Calculated properties

At the r2SCAN level, Ru2Co3 (100) (C2/m) (film 10.9 angstroms in thickness) shows a vacuum work function of 4.71 eV.

According to SOGGA11, a magnesium dopant on a titanium site in Ti2ZnN MAX phase (on 1 of 16 sublattice sites) has an electronic density of states near the Fermi level (within about 0.4 eV) of 0.558 states/eV per atom.

At the PBEsol level, neutral nickel on the palladium site in MnFePdNi (Cm) (supercell size: 32 atoms) shows an electronic density of states near the Fermi level (within about 0.4 eV) of 1.402 states/eV per atom, a near-EF spin polarization of -3.82 % and a maximum site-projected spin moment of 2.242 Bohr magnetons.

At the PBEsol level, a film, in (11-20) orientation, of Y3C2 (thickness ≈ 7 Å, Lu substituted for the outermost Y) shows an average nearest-neighbor distance of 2.246 Å, a thickness d from the bottommost to the topmost atom of 5.278 Å and a distance from a substituted site to the nearest host atom in the film of 2.192 Å.

According to HSE06, CaYPt2 (010) (Amm2) (film 9.6 angstroms in thickness) has a calculated energy gap of 0.00 eV.

According to HSE06, Cl substituting for S (site 4 of 7) in SnGa4S7 (Pc) (1 in 14) has a calculated widest gap in the density of states around EF of 1.964 eV and a calculated occupied-unoccupied gap of 0.000 eV. When undoped SnGa4S7 (monoclinic, Pc) is measured, the band gap is 3.1 eV.

According to r2SCAN+rVV10, a neutral vacancy on the nitrogen sublattice in Cr2RhN (P-6m2) (supercell size: 36 atoms) has an electronic density of states near the Fermi level (within about 0.4 eV) of 0.915 states/eV per atom.

At the HSE06+BSE level, Ge2N2S (Cmc21) shows an index of refraction n at a wavelength of 589 nm accounting for electron-hole attraction of 2.401.

According to r2SCAN, Pd8SnAs2 (P-1) has an E_f of -0.43 eV/atom.

At the PBEsol level, LaRuPdSi2 (100) (I-4m2) (film 12.3 angstroms in thickness) shows an electronic density of states near the Fermi level (within about 0.2 eV) of 0.525 states/eV per atom.

According to MS-PBEl, Cs2Cd2SnTe4 (010) (C2/m) (film 4.6 angstroms in thickness) has an E_vac − E_CBM of 2.65 eV.

At the MS0 level, an arsenic dopant on a phosphorus site (next to 6 Ru and 3 Ti) in TiRuP (P31m) (on 1 of 9 sublattice sites) shows an electronic density of states near the Fermi level (within about 0.4 eV) of 0.555 states/eV per atom.

At the PET-MAD-S 1.6 (machine-learned potential) level, HfZr7C4N (R3m) shows a S-wave velocity of the polycrystalline material of 3.698 km/s and an elastic-constant Debye temperature TD of 483.8 K.

At the r2SCAN level, a palladium dopant on a cobalt site in VCo3 (Pm-3m) (on 1 of 24 sublattice sites) shows an a-axis lattice constant of 3.494 Å, a mean dopant-site bond length (CN = 12) of 2.525 Å and a relative change in mean atomic volume of 1.561 %.

According to r2SCAN, an aluminum dopant on a manganese site (3-fold site) in Mn23C6 (Fm-3m) (on 1 of 23 sublattice sites) (remark: doubtful) has a maximum site-projected spin moment of 3.505 Bohr magnetons.

According to HSE06, Ta12Cr (10-11) (R-3m) (film 4.6 angstroms in thickness) has a calculated energy gap of 0.00 eV.

At the r2SCAN level, a sulfur dopant on a germanium site (next to 4 Si) in SiGe (Imm2) (on 1 of 16 sublattice sites) shows an a-axis lattice constant of 7.855 Å, a cell length b of 7.858 Å, a lattice constant c of 11.02 Å, a mean dopant-site bond length (CN = 4) of 2.460 Å and a relative change in mean atomic volume of -0.355 %.

According to LDA, Ag2SiSe3 (100) (Cmc21) (film 18.0 angstroms in thickness) has an E_vac − E_CBM of 4.69 eV.

At the HSE06 level, CsCo2P2 (I4/mmm) shows an electronic density of states near the Fermi level (within about 0.2 eV) of 0.188 states/eV per atom.

At the HSE06 level, KNaTiF6 (P312) shows a calculated widest gap in the density of states around EF of 7.319 eV and a calculated occupied-unoccupied gap of 7.319 eV.

According to PBEsol, Nb substituting for Ti (site 4 of 8) in Ti8Al2C3N3 (P3m1) (12.5% Nb) has an electronic density of states near the Fermi level (within about 0.4 eV) of 0.368 states/eV per atom.

According to SevenNet-l3i5 (machine-learned potential), V2W (P-3m1) has a cell volume per atom of 14.3 A^3/atom.

According to HSE06, the (100) surface of Mn4GaAl5 (C2/m) (17.7 Å film) has an electronic density of states near the Fermi level (within about 0.2 eV) of 0.349 states/eV per atom, a near-EF spin polarization of -23.17 % and a maximum site-projected spin moment of 4.299 Bohr magnetons.

At the MS-B86bl level, ZrS2 (001) (Fd-3m) (film 10.3 angstroms in thickness) shows an ionization potential of 5.87 eV. When ZrS2 (P-3m1) is measured, the ionisation energy is 6.9 eV (single crystal, (001) face, photoemission threshold).

At the PET-OMat-S+D3(BJ) (machine-learned potential) level, Bi4SeS3Cl4 (Pm) shows a cell volume per atom of 25.9 A^3/atom.

At the rev-vdW-DF2 level, a 2D slab of MoVS4 (C2/m) (number of layers: 1) shows an electronic density of states near the Fermi level (within about 0.2 eV) of 0.563 states/eV per atom.

At the PBEsol level, a neutral vacancy on the hafnium sublattice (site 2 of 2) in Hf4ZnInC2 (P-6m2) (supercell size: 32 atoms) shows an electronic density of states near the Fermi level (within about 0.4 eV) of 0.469 states/eV per atom.

At the PBEsol level, a film, in (101) orientation, of WGe2 (thickness ≈ 12 Å) shows a vacuum work function of 4.84 eV.

According to v2-sregTM, GdSn2 (010) (Cmcm) (film 8.1 angstroms in thickness) has a net magnetic moment μ of 2.39 μB per atom.

At the HSE06 level, Cs2AgCuO4 (010) (Amm2) (film 5.2 angstroms in thickness) shows a calculated energy gap of 2.94 eV.

According to PBEsol, GaSiGe2C3N (Pm) has an E_f of 0.00 eV/atom.

According to LDA, the (100) surface of KTlS (P21/m) (11.1 Å film) has a calculated direct band gap of 1.595 eV.